crystal, symmetry, case, theory, remark, result, measured
GdCuO2, P63/mmc, at 1.5 GPa, DD-r2SCANH, -, largest single-site spin moment (m_max) 6.944 Bohr magnetons, -
CuV2O6, "P-1, #2", -0.5% uniaxial strain along [001], r2SCAN+rVV10, -, largest single-site spin moment (m_max) 0.676 Bohr magnetons, "unstrained CuV2O6 (triclinic, P-1): ordered moment 0.72 μB (for Cu, 0 K, powder neutron diffraction with NMR extrapolation)"
MgFeF6, "R-3, #148", "+2.4% biaxial strain in the (0001) plane, other dimensions held", hybrid DFT (HSE06), -, largest single-site spin moment (m_max) 3.579 Bohr magnetons, -
MgNiO2, "I4_1/amd, #141", +2% biaxial strain in the (001) plane, DFT (r2SCAN), not the ground state, largest single-site spin moment (m_max) 1.687 Bohr magnetons; total energy per atom referenced to zero strain 8.216 meV/atom; mean in-plane stress σ_∥ (positive = tensile) 6.809 GPa, -
VPbO2, "R-3m, #166", -, DFT (r2SCAN), -, largest single-site spin moment (m_max) 1.580 Bohr magnetons, -
FeBr4, Cmmm, -, SCAN+rVV10, -, largest single-site spin moment (m_max) 3.462 Bohr magnetons, -
FeAuF6, "R-3, #148", -0.8% biaxial strain in the (10-10) plane, DFT (PBEsol), -, largest single-site spin moment (m_max) 3.481 Bohr magnetons; total energy per atom referenced to zero strain 0.284 meV/atom; mean in-plane stress σ_∥ (positive = tensile) -0.385 GPa, -
Ba2MnTeO6, "Fm-3m, #225", -, rVV10+SOC, not the ground state, largest single-site spin moment (m_max) 4.397 Bohr magnetons; largest orbital moment magnitude on any atom 0.002 Bohr magnetons, "ordered moment 4.34 μB (for Mn, 2.1 K, neutron powder diffraction)"